Computed values

Ca2 Li1 P1 Se1 (space group P4/mmm, no. 123) (-4.5% biaxial strain in the (001) plane, other dimensions held) was studied in evGW0@r2SCAN, where its calculated minimum direct band gap equals 2.853 eV. As1 Au5 Mg1 (space group P4/mmm, no. 123) (on the lattice of MgPt5As) was studied in DFT (PBEsol), where its softest optical mode frequency at q = 0 (negative if unstable) equals 71.05 1/cm. C2HgN2S2 (space group P21/c) was studied in r2SCAN+D3(BJ), where its mean atomic volume equals 19 A^3/atom. Experiment gives C2HgN2S2 (C2/m) a volume of 20.12 Å³/atom (diffraction). Within HSE06+D3, 3R-ZnIn2S4 (remark: without LO-TO splitting) is found to have an ω_max(Γ) of 380 1/cm. Within HSEsol, Ge2 S1 Se1 Te2 (space group P3m1, no. 156) (on the lattice of Hf2SSeTe2) is found to have a calculated bandgap of 0.0 eV. C2 Co4 Ru2 Sc1 Zr1 (space group I4/mmm, no. 139) was studied in HSE06 hybrid DFT, where its mean atomic volume equals 12 A^3/atom. Within PBEsol+D3(BJ), In2 S4 Te1 (space group C2/m, no. 12) (-2.25% biaxial strain in the (001) plane, other dimensions held) (remark: doubtful: it relaxed to a cell whose proportions differ from the given one's by over 8%) is found to have a strain energy per atom of 6.836 meV/atom and a mean in-plane stress σ∥ (positive = tensile) of -2.160 GPa. Within HSE06+D3, Al1 Br4 Cl2 Lu1 (space group C2, no. 5) is found to have an average distance from Cl to its 2 nearest neighbors of 2.468 Å and an average distance from Br to its 2 nearest neighbors of 2.627 Å.